First-principles data

When unstrained LaSb (NaCl type, Fm-3m) is measured, the band gap is 0 eV (a metal, no gap). We ran revPBE+D3(BJ)-ATM on rock-salt LaSb (Fm-3m) (+1.5% biaxial strain in the (001) plane) and found that its theoretical band gap is 0.0 eV. We ran HSE06@PBE on ordered W0.75Mo0.25Se2 (P-6m2, No. 187) (+3% uniaxial strain along [11-20]) (remark: doubtful: the k-points may have missed a band edge, or a crossing of bands) and found that its theoretical band gap is 1.3 eV. When SrI2 (Fm-3m, No. 225) is calculated with MACE-MPA-0 (machine-learned potential), the speed of sound (longitudinal, polycrystalline) is 2.653 km s⁻¹, the polycrystalline transverse sound velocity is 1.027 km s⁻¹ and the Debye characteristic temperature from elastic data is 98.59 K. When ordered Al0.5Ga0.5As (P-4m2, No. 115) (on the lattice of AlGaP2) is calculated with PBE, the theoretical Eg^dir is 1.365 eV. When LaYO3 (C2/m, No. 12) (-3% biaxial strain in the (001) plane) is calculated with r²SCAN, the electron effective mass m* is 1.33 mₑ. We ran SevenNet-l3i5 (machine-learned potential) on MnPtNi6 (Fm-3m, No. 225) (+1.5% uniaxial strain along [001], other dimensions held) and found that its strain energy Es is 2.033 meV/atom and its σ_uniaxial (tensile > 0) is 3.704 GPa. We ran HSE06@PBE on NaMgAs (P4/nmm, No. 129) and found that its theoretical Eg^dir is 1.643 eV. In experiments on BaTe (Fm-3m), the volume is 42.62 Å³/atom (diffraction). When rock-salt BaTe (Fm-3m) is calculated with r²SCAN, the atomic volume is 44 Å^3/atom. We ran PBEsol+D3(BJ) on zincblende GaBi (+0.8% uniaxial strain along [001]) and found that its atomic volume is 31 Å^3/atom. When a two-dimensional crystal of WMoS2Se2 is calculated with PBEsol (remark: doubtful), the E_vac − E_VBM is 5.4 eV. When NbW2MoS8 (P3m1, No. 156) (-2% biaxial strain in the (0001) plane) is calculated with PBE+D3(BJ), the unit cell dimension a is 3.123 angstrom, the c-axis length is 24.18 angstrom, the D_calc is 6.608 g/cc, the ⟨dNN⟩ is 2.406 angstrom, the shortest Mo nearest-neighbour distance is 2.393 angstrom and the maximum first-shell Mo–neighbour separation r_max is 2.393 angstrom. We ran r²SCAN on BiPSe4 (Cmcm) and found that its harmonic average of the effective mass of holes over crystal directions is 0.900 mₑ.